Calculations on the (0001) face of alpha-Ti3SiC2 with PET-MAD, on a structure that it relaxed and DFT didn't yield an E_ads(Cl) (MLIP relaxation and energy) of -3.65 eV, an adsorption energy E_ads of OH (structure optimized and energy computed with a machine-learning interatomic potential) of -3.04 eV and a chlorine adsorption energy minus OH adsorption energy, relaxed and evaluated with a machine-learning interatomic potential of -0.60 eV.
Calculations on TcPd9CAs [Pmmm] with r2SCAN meta-GGA yield a volume per atom of 14.8 Å^3/atom.
With r2SCAN+rVV10, we obtain for the (0 1 0) face of LaPt [No. 63] a vacuum work function of 2.59 eV.
Experiment gives Pr4O4Se3 (Amm2) a volume of 20.11 Å³/atom (293 K, diffraction). Calculations on Pr4O4Se3 [No. 38] with HSE06 hybrid DFT yield a volume per atom of 20.5 Å^3/atom.
Calculations on YCuC [P42/mmc] with r2SCAN meta-GGA yield an E_form of -0.27 eV atom⁻¹.
With r2SCAN meta-GGA, we obtain for Ni4GeP [No. 26] a net magnetization of 0.00 μB per atom.
Calculations on sinhalite (MgAlBO4) (start: r²SCAN) with GW (G0W0@r2SCAN) yield a calculated VBM–CBM gap of 9.94 eV.
With HSE06+D3, we obtain for CsAs4O6F [No. 12] a calculated minimum direct energy gap of 4.60 eV and a theoretical density of 4.33 g/cm³.